FrNa2LiCu2P2 in C2/m by HSE06 → computed smallest direct gap 1.363 eV, median energy of the optical transitions 3.758 eV
CrSi2 in Fddd, No. 70 by PBE0-1/3 → computed smallest direct gap 2.242 eV, median energy of the optical transitions 5.336 eV; vs observed: CrSi2 (P6222): smallest direct gap = 0.67 eV (optical absorption)
Ga3AlTeSe3 in P3m1, +1.5% biaxial strain in the (0001) plane, other dimensions held by r²SCANh → computed smallest direct gap 1.207 eV
Rb4Mg2SnSi in Amm2, on the lattice of Cs4Mg2SnSi by HSE06 → computed smallest direct gap 0.424 eV
wurtzite-derived Zn2PN3, biaxially strained by +2% in the (001) plane, cell otherwise fixed by PBEsol → computed smallest direct gap 3.178 eV
Cs3Rb2CuBiSb in R3m by LC-ωPBE → computed smallest direct gap 5.597 eV
dimorphite (As4S3) in Pnma, No. 62, P = 2 GPa by N12 → computed smallest direct gap 1.699 eV
C20H28Br2O4 in P21/c, No. 14 by HSEsol → computed smallest direct gap 4.976 eV
C7H6N4Te3 in P-1, No. 2 by r²SCAN+D4 → computed smallest direct gap 1.325 eV
SnGe3Se2Te2 in R3m, No. 160, under uniaxial strain of -1.5% in the [1-100] direction by rev-vdW-DF2 → computed smallest direct gap 0.452 eV
Al3PAsSb in P3m1 by B3LYP → computed smallest direct gap 1.915 eV
ZrNCl in P4/nmm, on the lattice of UNCl by OFR2 → computed smallest direct gap 2.285 eV; vs observed: unstrained ZrNCl (R-3m): smallest direct gap = 3.4 eV (at an unstated temperature, by optical absorption)